HI (C2/c): theory against experiment

### Volume
| source | value | notes |
|---|---|---|
| r2SCAN+D4 | 29.28 Å³/atom | calculated |
| r2SCAN+rVV10 | 27.79 Å³/atom | calculated |
| measured | 28.91 Å³/atom | diffraction |